* Au-Cu-Sn compound AuCuSn₂ (Pnnm): MACE-MPA-0 (machine-learned potential) formation energy -0.11 eV per atom
* InBiSbAsSeTe5 (Pm): SevenNet-l3i5 (machine-learned potential) (remark: doubtful: it includes the strain energy of another functional's geometry) formation energy -0.17 eV per atom
* hexagonal MgB₂(11-20), 10.6-Å-thick slab: SevenNet-0 (machine-learned potential) surface energy 2.23 J/m²
* titanium tantalum silicide (TiTaSi₄) (Amm2), neutral Ta-on-Ti antisite (Ta_Ti), 30-atom supercell: r2SCAN+rVV10 density of states within about 0.4 eV of the Fermi level 0.394 states/eV per atom
* γ-NaFeO₂: DFT-r2SCAN largest spin moment on one atom 3.787 μB [lab value: NaFeO2 (β, Pna21): ordered moment = 4.2 μB (for Fe, 290 K)]
* L21 Ni₂MnIn: DFT (LDA) volume 12.9 Å³ per atom [lab value: volume = 14.01 Å³/atom (diffraction)]
* WSiC₂ (R3m), B atom occupying a C lattice site (B_C) (4-fold site), site fraction 1/14: DFT-PBE substitution energy 0.52 eV
* Au-Cu-In compound AuCuIn (Cmcm), (001) facet, 4.5-Å-thick slab: DFT-PBE density of states within about 0.2 eV of the Fermi level 0.412 states/eV per atom